DFT (LDA) gives BaVCl6 (space group R-3, No. 148) (spin spiral with a rotation angle of 120°) a largest single-site spin moment (m_max) of 0.954 μ_B and a total energy difference ΔE relative to the FM-initialised state of 49.51 meV per V atom.
PBEsol+SOC predicts that nickel(II) orthosilicate spinel (+3% (001) biaxial strain) has a largest single-site spin moment (m_max) of 1.555 μ_B and a maximum absolute local orbital moment of 0.157 μ_B. In experiments on unstrained Ni2SiO4 (Pnma), the ordered moment is 2.08 μB (for Ni, 2 K, neutron powder diffraction).